Within r²SCAN, hexagonal tantalum arsenide (P6₃/mmc) is found to have a formation energy of -0.53 eV/atom.
Cu4Hg2Si2Te3S5 (Pm) was studied in PET-MAD-S 1.6+D3(BJ) (machine-learned potential), where its formation energy equals -0.35 eV/atom.
alpha-molybdenum monoboride was studied in HSE06 (remark: doubtful: it includes the strain energy of another functional's geometry), where its formation energy equals -0.55 eV/atom. In the lab, it shows a formation enthalpy of -104 kJ/mol (at 298 K).
Within PBEsol, Ca2Ag2CuNi7 (Pm) is found to have a formation energy of -0.06 eV/atom.
A sheet of Mn2CoO6 (C2/m) (1 layer) was studied in r2SCAN+D3(BJ) (remark: not the ground state), where its formation energy equals -1.60 eV/atom.
Within r²SCAN, cubic Cs₂TlMnCl₆ (Fm3̄m) is found to have a formation energy of -1.76 eV/atom.
monoclinic Ca₃RhCu (P2₁/m) was studied in PBEsol, where its formation energy equals -0.21 eV/atom.
Within HSE06+D3(BJ), a sheet of WMoVSe6 (Cm) (1 layer) (remark: doubtful: it includes the strain energy of another functional's geometry) is found to have a formation energy of -0.55 eV/atom.
Within HSE06, tetragonal Y₄RuPt₃ (P4/mmm) (remark: doubtful: it includes the strain energy of another functional's geometry) is found to have a formation energy of -1.14 eV/atom.
Within SevenNet-0 (machine-learned potential), monoclinic GeGaF₅ (C2/c) (remark: doubtful: it relaxed to a cell whose proportions differ from the given one's by over 8%) is found to have a formation energy of -2.33 eV/atom.
Ba2Ag6In (P-3m1) was studied in PBEsol, where its formation energy equals -0.17 eV/atom.
Within rev-vdW-DF2, rhombohedral YSiO (R3̄m) (remark: doubtful: it includes the strain energy of another functional's geometry) is found to have a formation energy of -2.34 eV/atom.
rhombohedral barium metasilicate (R3̄m) was studied in PBEsol, where its formation energy equals -2.82 eV/atom. Experimentally, BaSiO3 (P212121) has a formation enthalpy of -1628 kJ/mol (298 K, calorimetry).
Within PBEsol, monoclinic Ca₆Si₂SO (C2/m) is found to have a formation energy of -1.25 eV/atom.
trigonal Ba₄In₃GaBi₄ (P3m1) was studied in r²SCAN, where its formation energy equals -0.76 eV/atom.
monoclinic Pd₃AuCu₂Sn₈ (Pm) was studied in r²SCAN, where its formation energy equals -0.22 eV/atom.
Within MACE-MPA-0 (machine-learned potential), tetragonal SrRh₂Ga₂ (P4/nmm) is found to have a formation energy of -0.68 eV/atom.
Within vdW-DF2, monoclinic HgZnSSe (Pm) (remark: doubtful: it includes the strain energy of another functional's geometry) is found to have a formation energy of -0.34 eV/atom.
trigonal AlIn₅Sb₆ (P31m) was studied in PET-OMAD-S+D3(BJ) (machine-learned potential), where its formation energy equals 0.01 eV/atom.
Within HSE06+D3(BJ), rhombohedral TaNb₃S₈ (R3̄m) (remark: doubtful: it includes the strain energy of another functional's geometry) is found to have a formation energy of -1.20 eV/atom.
trigonal Li₂ThBr₆ (P3̄1m) was studied in MACE-MPA-0+D3(BJ) (machine-learned potential), where its formation energy equals -1.95 eV/atom.
monoclinic Cd₃Hg₂S₃Se₂ (C2) was studied in PET-MAD-S 1.6 (machine-learned potential), where its formation energy equals -0.57 eV/atom.
Within PBEsol, ScTiCo4Ga6 (Amm2) is found to have a formation energy of -0.40 eV/atom.
Within PBEsol, rhombohedral Sc₄AgIn₂Ga (R3̄m) is found to have a formation energy of -0.47 eV/atom.